First-principles data

HSE06 predicts that CdSr3Sb2O9 in P-3m1 has a volume per atom of 13.7 Å³/atom.
LDA predicts that HfSeBr2 in R3m (remark: doubtful: it relaxed to a cell whose proportions differ from the given one's by over 8%) has a hole conductivity effective mass (directional harmonic mean) of 1.136 m₀.
HLE17 gives C8O4S2 in Pnnm (on the lattice of C8O4Se2) (remark: doubtful) a CBM effective mass of 4.32 m₀.
HSE06 gives Sn3VS3Se5 in Pm a highest spin magnetic moment among all atomic sites of 1.196 μB.
PBEsol gives Lu4P3Bi in Pm-3m an isotropic shear modulus μ (Hill approximation) of 58.40 GPa, a VRH-averaged elastic modulus E of 142.7 GPa, an elastic stiffness constant C11 of 214.4 GPa, an elastic stiffness constant C12 of 20.87 GPa, an elastic stiffness constant C44 of 41.13 GPa and a Poisson's ratio (Voigt–Reuss–Hill average) of 0.222.
r²SCANh predicts that TmCsS2 in R-3m (biaxial ε_∥ = +1%, (0001) plane) has a highest spin magnetic moment among all atomic sites of 1.825 μB.
r²SCAN predicts that LiPt4Sc5 in P4/mmm ((001) plane strained biaxially by -2.4%, remaining dimensions unchanged) has an average nearest-neighbour interatomic distance of 2.809 Å, a shortest bond length from Li to its first coordination sphere of 2.907 Å and a longest Li–neighbour distance in the first coordination sphere of 3.292 Å.
M06-2X predicts that Ag3NO3Se in R3c has a computed energy band gap of 4.78 eV.
PBEsol predicts that Co3PtZr2Si4 in P-4m2 has a heat of formation of -0.91 eV atom⁻¹.
HSE06 gives UAu2 in Cmmm (+3% biaxial strain in the (001) plane) a volume per atom of 21.6 Å³/atom. When unstrained UAu2 (P-3m1) is measured, the volume is 20.30 Å³/atom (diffraction).
GAM predicts that LaPdSn4 in Cmcm has a mean density of states in a window of roughly ±0.4 eV centred on E_F of 0.556 states/eV per atom.
PBEsol gives NaTiSe4 in P21/c (+2% biaxial strain in the (010) plane) a lowest zone-center optical phonon frequency (negative if imaginary) of 30.53 cm⁻¹.
PBEsol predicts that Ag6TiY2 in P6/mmm (remark: without LO-TO splitting) has an ω_max(Γ) of 199 cm⁻¹.
PBEsol+SOC predicts that AlCuAgCo in Pmmm (lattice fixed to that of PtAgCuAl) has a mean density of states in a window of roughly ±0.2 eV centred on E_F of 0.610 states/eV per atom and a highest spin magnetic moment among all atomic sites of 0.001 μB.
PBEsol gives Mg3Y4Ga in P4/mmm (+3% biaxial strain in the (001) plane) a volume per atom of 25.8 Å³/atom.
PBEsol predicts that Ru3Si in Fm-3m has a computed energy band gap of 0.00 eV.
LDA predicts that pyrite-type GeN2 in Pa-3 (-3% strain along [111], no Poisson relaxation) has a hole conductivity effective mass (directional harmonic mean) of 0.486 m₀.
LDA gives MnAu5 in Cmmm (remark: doubtful: it includes the strain energy of another functional's geometry) a heat of formation of 0.09 eV atom⁻¹.
MACE-MPA-0+D3(BJ) (machine-learned potential) gives Cd2Hg2STe3 in P3m1 an elastic stiffness constant C44 of 8.92 GPa, a Poisson's ratio (Voigt–Reuss–Hill average) of 0.372, a longitudinal wave speed c_L in a polycrystal of 2.929 km/s, a transverse acoustic velocity v_T in polycrystalline form of 1.323 km/s and a Debye temperature from elastic constants of 138.7 K.
HISS predicts that Rh7Co in Fm-3m (remark: not the ground state) has an elastic stiffness constant C44 of 187.4 GPa, a highest spin magnetic moment among all atomic sites of 2.586 μB, a Poisson's ratio (Voigt–Reuss–Hill average) of 0.261, a longitudinal wave speed c_L in a polycrystal of 6.207 km/s, a transverse acoustic velocity v_T in polycrystalline form of 3.528 km/s and a Debye temperature from elastic constants of 491.8 K.
SevenNet-0 (machine-learned potential) predicts that Fe2B in I4/mcm (biaxial ε_∥ = -1.2%, (001) plane) has a strain energy E_s of 3.607 meV atom⁻¹ and a mean in-plane normal stress in the tension-positive convention of -5.462 GPa.
HSE06+D3 predicts that p-chloranil (C6Cl4O2) ((001) plane strained biaxially by +4.5%, remaining dimensions unchanged) has an average nearest-neighbour interatomic distance of 1.414 Å, a shortest bond length from Cl to its first coordination sphere of 1.685 Å and a longest Cl–neighbour distance in the first coordination sphere of 1.686 Å.
PET-OMAD-S+D3(BJ) (machine-learned potential) predicts that GaAl2S3 in C2/m has a volume per atom of 20.3 Å³/atom.
r²SCAN predicts that LaRu12B6 in R-3m has a volume per atom of 12.5 Å³/atom.
MS-PBEl predicts that MoSiO2 in P3m1 (at p = 1 GPa) has a mean density of states in a window of roughly ±0.2 eV centred on E_F of 0.300 states/eV per atom and an avg. Fermi velocity v_F of 5.826 10⁵ m/s.
PBEsol+D3(BJ)-ATM predicts that delafossite LaCuO2 in R-3m (-0.8% biaxial strain in the (10-10) plane) has a volume per atom of 17.2 Å³/atom. Experimentally, unstrained LaCuO2 (R-3m) has a volume of 18.10 Å³/atom (diffraction).
PBEsol gives Ga2ZnCuRh4 in I4mm a heat of formation of -0.49 eV atom⁻¹.
PBEsol+DMFT gives HfTi2SnS8 in P3m1 a maximum dynamically screened moment of a d shell in the paramagnetic state of 0.000 μB and a largest unscreened (instantaneous) d-shell local moment of 1.421 μB.
PBEsol predicts that Au7Pt3 in Amm2 has a heat of formation of 0.04 eV atom⁻¹.
r²SCAN gives Mn4N in Pm-3m (-0.8% uniaxial strain along [111]) (remark: doubtful) a strain energy E_s of 0.381 meV atom⁻¹ and a tension-positive uniaxial stress of -1.373 GPa.
r²SCAN+D3(BJ) gives CdI2-type HfTe2 ([11-20] axis strained uniaxially by -0.8%) a mean density of states in a window of roughly ±0.2 eV centred on E_F of 0.172 states/eV per atom, an avg. Fermi velocity v_F of 3.824 10⁵ m/s, a strain energy E_s of 0.487 meV atom⁻¹ and a tension-positive uniaxial stress of -0.617 GPa.
PBEsol predicts that Al6N5As in R3 has a hole conductivity effective mass (directional harmonic mean) of 0.781 m₀.